Computed values

Within HISS, neutral interstitial germanium (Ge_i) in hexagonal Nb5Ge3 (32-atom cell) is found to have an electronic density of states near the Fermi level (within about 0.4 eV) of 0.421 states/eV per atom. A neutral missing sulfur atom (VS) (site 2 of 3) in monoclinic ordered HfS1.5Se0.5 in P21/m (24-atom cell, from the pure elements) was studied in BEEF-vdW (remark: doubtful: it includes the strain energy of another functional's geometry), where its formation energy E_f equals 4.06 eV. A neutral titanium-on-tantalum antisite (TiTa) (next to 12 Co, 2 Ta and 2 Ti) in orthorhombic TiTa2NbCo8 in Pmm2 (24-atom cell, from the pure elements) was studied in TM (remark: doubtful: it includes the strain energy of another functional's geometry), where its formation energy E_f equals -0.15 eV. orthorhombic Co8InGaAl6 in Fmmm was studied in BEEF-vdW (remark: doubtful: it includes the strain energy of another functional's geometry), where its alloy formation enthalpy from the Pmmm parent compounds Co4GaAl3 and Co4InAl3 equals 8.356 meV atom⁻¹. monoclinic Sc3Te4 in C2/m was studied in HSE (remark: doubtful: it includes the strain energy of another functional's geometry), where its ΔEf equals -1.45 eV/atom. Within HSE, PbS2 in Pa-3 is found to have a volume per atom of 27.8 A^3/atom. Within r²SCAN, the (110) surface of TaV2Mn3 in P4/mmm (8.2 Å film) (remark: doubtful) is found to have a net magnetic moment μ of 0.40 μ_B/atom. Within PET-OMat-S (machine-learned potential), SnMoO4 in I41md (remark: not the ground state; without LO-TO splitting) is found to have a top zone-centre optical mode of 694 cm⁻¹. When SnMoO4 (P213) is measured, the highest zone-centre phonon is 911 cm⁻¹ (nanostructure, Raman). Within r²SCAN, tetragonal LaY3Au2 in P4/mmm is found to have an incompressibility of 54 GPa. Within HSEsol, the (110) face of tetragonal TiNb2 in I4/mmm (11.5 Å film) is found to have a calculated energy band gap of 0.00 eV. Neutral interstitial phosphorus (P_i) in monoclinic HfPTe in C2/m (30-atom cell) was studied in HSE, where its electronic density of states near the Fermi level (within about 0.4 eV) equals 0.181 states/eV per atom. Within GGA-PBEsol, the (100) face of orthorhombic nickel selenite in Pnma (8.8 Å film) (remark: not the ground state) is found to have an ionization potential of 6.23 eV. Within r2SCAN+D3(BJ)-ATM, the (100) face of tetragonal Fr2TaOCl5 in I4mm (7.1 Å film) is found to have a conduction band minimum below the vacuum level of 3.62 eV. A 2D sheet of monoclinic WMoSSe3 in Pm (1 layer) was studied in LDA (remark: doubtful), where its ionization potential equals 5.78 eV. Within LDA, MgPd2Cu in I4/mmm is found to have an electronic density of states near the Fermi level (within about 0.4 eV) of 0.239 states/eV per atom. Within GGA-PBEsol, Li2ZnSi in F-43m is found to have a calculated energy band gap of 0.16 eV. Within HSE, a phosphorus atom occupying an oxygen lattice site (PO) (4-fold site) in YAP (yttrium orthoaluminate) (8.33% P) is found to have a calculated largest gap near EF of 4.043 eV and a calculated E_gap (HOMO-LUMO) of 0.000 eV. Within HSE, the (110) face of tetragonal Sr3PbTe4 in P4/mmm (13.1 Å film) is found to have a calculated energy band gap of 2.25 eV. Within HSE, the (001) face of orthorhombic silver selenide in Pnma (13.8 Å film) (remark: doubtful: it includes the strain energy of another functional's geometry) is found to have a surface energy γ of 0.30 J/m². Within MACE-MPA-0 (machine-learned potential), Sb substituting for Sn in chalcopyrite CdSnAs2 in I-42d (1 in 8) is found to have a substitution energy E_sub of 0.58 eV. trigonal TlCoBiCl6 in P312 was studied in HSE, where its maximum local spin moment equals 2.736 Bohr magnetons. Within LDA, triclinic In3Ga3P4Sb2 in P1 is found to have an electronic density of states near the Fermi level (within about 0.4 eV) of 0.081 states/eV per atom. A sulfur atom occupying a phosphorus lattice site (SP) (5-fold site) in orthorhombic Ca2Ni4ZnP3 in C222 (1 in 9) was studied in r²SCAN, where its a equals 5.583 Å, its unit-cell edge length b equals 5.571 Å, its c-axis length equals 9.356 Å, its average of the 5 shortest interatomic distances from the doping site equals 2.452 Å and its per-atom volume change ΔV/V0 equals 0.447 %. Within SevenNet-0 (machine-learned potential), the (110) face of tetragonal Ti3MoCu2 in P4/mmm (4.4 Å film) is found to have a surface energy γ of 1.56 J/m². Within HSE, a neutral zirconium-on-hafnium antisite (ZrHf) (site 1 of 3) in trigonal HfZrCN in P3m1 (36-atom cell) is found to have an electronic density of states near the Fermi level (within about 0.4 eV) of 0.190 states/eV per atom. A neutral missing tellurium atom (VTe) (next to 3 Cd and 3 Sn) in monoclinic Cd4SnS3Te2 in Cm (30-atom cell) was studied in OFR2, where its electronic density of states near the Fermi level (within about 0.4 eV) equals 0.164 states/eV per atom. UCu2Ge2 in I4/mmm was studied in HSE12, where its calculated energy band gap equals 0.00 eV. In experiments on it, the band gap is 0 eV (ThCr2Si2 type, a metal, no gap). A (001)-oriented slab of TaPd2 (about 12 Å thick, with Ni for the outermost Pd) was studied in GGA-PBEsol, where its vacuum work function equals 5.23 eV. Within PET-OMAD-S (machine-learned potential), monoclinic ordered ScTe2.5S0.5 in Cm (remark: doubtful: it includes the strain energy of another functional's geometry) is found to have a ΔEf of -0.78 eV/atom. The (001) face of monoclinic germanium ditelluride in C2/c (14.4 Å film) was studied in HSE, where its calculated Eg (direct) equals 1.194 eV. Within r²SCAN, orthorhombic Ag2CdGeS4 in Pna21 is found to have a calculated largest gap near EF of 1.318 eV and a calculated E_gap (HOMO-LUMO) of 1.318 eV. When Ag2CdGeS4 (Pna21) is measured, the band gap is 2.32 eV (orthorhombic, Pna2_1). A neutral yttrium-on-scandium antisite (YSc) in rhombohedral Y3Sc2 in R-3m (35-atom cell, Y-rich) was studied in GGA-PBEsol, where its formation energy E_f equals 0.10 eV.